- V9Ag3O16 (vanadium silver oxide) (P-4m2, #115): PBE+U average volume per atom 12.1 Å³ per atom
- ordered W0.5Mo0.5Te2 (Pm, #6): PBE+D3(BJ) average volume per atom 24.3 Å³ per atom
- Bi7Sb (R3m), -1% uniaxial strain along [0001]: BLYP (remark: doubtful: it relaxed to a cell whose proportions differ from the given one's by over 8%) average volume per atom 42.0 Å³ per atom
- LiW2O4 (lithium tungsten oxide) (Fd-3m, #227): PET-OMAD-S (machine-learned potential) average volume per atom 10.1 Å³ per atom
- Cs2AlGaS4 (C2), +1.2% biaxial strain in the (001) plane: DFT-r2SCAN average volume per atom 32.0 Å³ per atom
- Ga7PAs6 (R3): PET-MAD-S 1.6 (machine-learned potential) average volume per atom 22.4 Å³ per atom
- ordered Ge0.4Si0.6 (C2/m, #12): Tersoff (force field) average volume per atom 21.0 Å³ per atom
- SrAgSBr (P4/nmm, #129): DFT-PBEsol average volume per atom 24.8 Å³ per atom
- In5Ga3Se5S3 (Pm): PBE+D3(BJ) average volume per atom 26.4 Å³ per atom
- cubic perovskite RbGeI3: DFT (LDA) average volume per atom 38.2 Å³ per atom; vs observed: volume 43.07 Å³/atom (diffraction)
- HfZrMoN3 (hafnium zirconium molybdenum nitride) (P3m1, #156): PET-OMat-S (machine-learned potential) average volume per atom 11.3 Å³ per atom
- CuAu-ordered Ga0.5Al0.5As: GFN1-xTB (tight binding) average volume per atom 22.8 Å³ per atom
- CdSiN2 (R3m, #160): PET-OMat-S (machine-learned potential) average volume per atom 12.5 Å³ per atom
- Ge3As4 (P63/m, #176): SevenNet-0 (machine-learned potential) average volume per atom 26.3 Å³ per atom
- In3PAsSb (P3m1, #156): DFT-PBE average volume per atom 30.8 Å³ per atom
- NaI (sodium iodide) (Fm-3m, #225), -4.5% [111] uniaxial strain: DFT-r2SCAN average volume per atom 33.2 Å³ per atom; vs observed: unstrained NaI (Fm-3m): volume 33.90 Å³/atom (diffraction)
- InB2PAs2 (P3m1): r²SCAN+D3(BJ) average volume per atom 17.1 Å³ per atom
- C14 HfAl2 (P63/mmc, #194): PET-MAD-S 1.6 (machine-learned potential) average volume per atom 17.0 Å³ per atom
- CuAu-I ordered In0.5Ga0.5As (P-4m2, #115), at a pressure of 6 GPa: revTPSS average volume per atom 23.6 Å³ per atom
- Cu3Ge (Pm-3m): DFT-PBE average volume per atom 12.9 Å³ per atom
- cubic Sr2NiWO6 (Fm-3m, #225), -2.4% (111) biaxial strain: DFT-PBEsol average volume per atom 11.7 Å³ per atom; vs observed: unstrained Sr2NiWO6 (I4/m): volume 12.22 Å³/atom (diffraction)
- Ga2AlP3 (gallium aluminum phosphide) (P3m1, #156): PW91 average volume per atom 21.1 Å³ per atom
- ordered In0.5Al0.5N (P3m1, #156), +1% [0001] uniaxial strain: DFT-PBE average volume per atom 13.5 Å³ per atom
- 51R-SiC, -0.8% (0001) biaxial strain: PET-OMat-S (machine-learned potential) average volume per atom 10.3 Å³ per atom; vs observed: unstrained SiC (51-layer polytype, R3m): volume 10.34 Å³/atom (diffraction)